DFT results

1. gamma-CuTi-type AgTi: PBE cell parameter along the c axis 8.207 Å; vs observed: a = 2.9, c = 8.15 Å (γCuTi type (B11), converted to the accepted unit cell)
2. Li6Rb5B11O22 (C2, no. 5): LAK atomic volume 12.3 Å³ per atom; vs observed: volume 12.34 Å³/atom (153 K, diffraction)
3. α-ThC2 (C2/c, no. 15): r2SCAN+rVV10 atomic volume 15.5 Å³ per atom; vs observed: volume 14.69 Å³/atom (diffraction)
4. huebnerite WMnO4, geometry optimized at the r²SCAN+U level: G₀W₀@r2SCAN+U with spin-orbit coupling computed bandgap 3.39 eV